Computed values

We ran r²SCAN on URu2B2C (I4/mmm, tetragonal) and found that its volume is 12 A^3/atom.
When Cs2UO2Br4 (C2/m, monoclinic) is calculated with r²SCAN, the volume is 39 A^3/atom. As measured, Cs2UO2Br4 (P21/c) has a volume of 33.03 Å³/atom (100 K, diffraction).
When tantalum molybdenum hydride (Ta2MoH2) (Cm, monoclinic) is calculated with r²SCAN, the volume is 11 A^3/atom.
When strontium copper selenide (Sr2CuSe) (P3m1, trigonal) is calculated with r²SCAN, the volume is 31 A^3/atom.
We ran r2SCAN+rVV10 on BaZr(AsO4)2 (C2/m) and found that its volume is 16 A^3/atom.
When CuSiBO4 (I-4) is calculated with r²SCAN, the volume is 10 A^3/atom.
When nickel cobalt fluoride (NiCoF6) (P-1, triclinic) is calculated with r2SCAN+U, the volume is 11 A^3/atom.
We ran HSE06+D3 on SbAsO4 (P21/m) and found that its volume is 15 A^3/atom. In experiments on SbAsO4 (P21/m), the volume is 14.65 Å³/atom (diffraction).
When AcCuPb intermetallic (P6_3/mmc, hexagonal) is calculated with r²SCAN, the volume is 28 A^3/atom.
When Na4CdO3 (Imm2) is calculated with r²SCAN, the volume is 15 A^3/atom.
When molybdenum phosphide (MoP2) (Cmc2_1, orthorhombic) is calculated with r2SCAN+rVV10, the volume is 15 A^3/atom.
We ran r2SCAN+rVV10 on θ-CuAl2 (I4/mcm, tetragonal) and found that its volume is 14 A^3/atom. When it is measured, the volume is 14.96 Å³/atom (diffraction).
When La3SbO7 (Cmcm, orthorhombic) is calculated with r²SCAN, the volume is 15 A^3/atom.
We ran r2SCAN+rVV10 on PdAsP (P-1) and found that its volume is 18 A^3/atom.
We ran r²SCAN on Ta4Mo2ZnSn intermetallic (Pmmm, orthorhombic) and found that its volume is 17 A^3/atom.
When BiSbTeSe2 (R3m, rhombohedral) is calculated with r2SCAN+rVV10, the volume is 30 A^3/atom.
We ran GGA-PBE on lithium molybdenum nitride (LiMoN2) (R3m, rhombohedral) and found that its volume is 10 A^3/atom.
When KNa2BO3 (Pmmn, orthorhombic) is calculated with r²SCAN, the volume is 13 A^3/atom. In the lab, it shows a volume of 13.45 Å³/atom (diffraction).
We ran vdW-DF-cx on SrSnS2 (Pm) and found that its volume is 26 A^3/atom.
When lutetium aluminum boride (LuAl2B6) (P6/mmm, hexagonal) is calculated with r²SCAN, the volume is 9 A^3/atom.
When strontium tin telluride (Sr4SnTe5) (Imm2, orthorhombic) is calculated with r²SCAN, the volume is 37 A^3/atom.
We ran r2SCAN+rVV10 on SnGeBrF3 (P2_1, monoclinic) and found that its volume is 21 A^3/atom.
When Cs2SnP2O7 (P4bm, tetragonal) is calculated with r2SCAN+rVV10, the volume is 18 A^3/atom.
We ran r2SCAN+rVV10 on Li2CuAl intermetallic (R-3m, rhombohedral) and found that its volume is 14 A^3/atom.